Calculated properties

r2SCAN+rVV10 predicts that PbBi2CuO5 in P-4 has an atomic volume of 15.0 Å^3/atom.
r2SCANh gives KLaAlF7 in P21 a formation enthalpy of -4.02 eV atom⁻¹.
r2SCAN predicts that LiCrMoCl₇ in C2 has a theoretical band gap of 1.38 eV.
r2SCAN+U predicts that nickel(II) perrhenate in P-3m1 has a crystal density of 5.29 g/cm^3 and an E_hull (compound itself excluded from the hull) of -117 meV atom⁻¹.
Experiment gives Ni3TeO6 (R3) a band gap of 2.6 eV (single crystal, optical transmittance). r2SCANh gives trinickel tellurate in R-3 a theoretical band gap of 3.26 eV.
PBE predicts that CoMo₃N₄ in P-3m1 (no spin) has an atomic volume of 9.6 Å^3/atom.
r2SCAN+U+rVV10 gives FeScO₃ in R3m a formation enthalpy of -2.78 eV atom⁻¹.
r2SCAN gives MgBeI4 in I41/a a formation enthalpy of -0.91 eV atom⁻¹.
r2SCAN+U predicts that Sr₃Ni₂O₆ in I4/mmm has an atomic volume of 13.2 Å^3/atom.
HSEsol predicts that RbTlCl₂ in P4/mmm has an atomic volume of 33.4 Å^3/atom.
r2SCAN+rVV10 gives TeI2 in Pbca an atomic volume of 42.0 Å^3/atom.
In experiments on Na4HgP2 (R-3m), the volume is 26.32 Å³/atom (diffraction). HSE06 gives Na₄HgP₂ in R-3m an atomic volume of 26.4 Å^3/atom.
r2SCAN gives NaPtPb in P4/nmm an E_hull (compound itself excluded from the hull) of 16 meV atom⁻¹ and a total density of states (TDOS) at E_F of 0.32 per eV per atom.
r2SCAN+rVV10 gives Cs₂TlTaS₄ in P2₁2₁2 a total magnetic moment per atom of 0.00 μB per atom.
PBE gives LaReN₂ in I-42d an atomic volume of 14.7 Å^3/atom.
r2SCAN predicts that VMnOs₄Ge₂ in P4/mmm has a rigidity modulus of 111 GPa and an E of 293 GPa.
r2SCAN+rVV10 gives BaMgHgAs₂ in I-4m2 a crystal density of 6.65 g/cm^3, an E_hull (compound itself excluded from the hull) of 38 meV atom⁻¹ and an E_coh of 3.02 eV atom⁻¹.
r2SCAN gives CsCuF₄ in P4/mmm a crystal density of 4.78 g/cm^3 and an E_coh of 3.55 eV atom⁻¹.
r2SCAN with spin-orbit coupling gives sodium trichloride in P2₁2₁2₁ a r²SCAN bandgap E_g with SOC of 3.06 eV.
r2SCAN+U gives KTl₂CrF₆ in Fm-3m an atomic volume of 17.1 Å^3/atom.
r2SCAN gives TcBe2 in P63/mmc a bulk modulus B of 224 GPa.
r2SCAN gives CeScAs in I4/mmm a formation enthalpy of -1.14 eV atom⁻¹.
In the lab, BiCl3 (phase not stated) shows a formation enthalpy of -379.1 kJ/mol, or -0.9823 eV/atom (298 K). r2SCAN+D4 predicts that BiCl3 in Pca21 has a formation enthalpy of -1.17 eV atom⁻¹.
r2SCAN0 gives CsKCa₂F₆ in Imm2 a formation enthalpy of -3.78 eV atom⁻¹.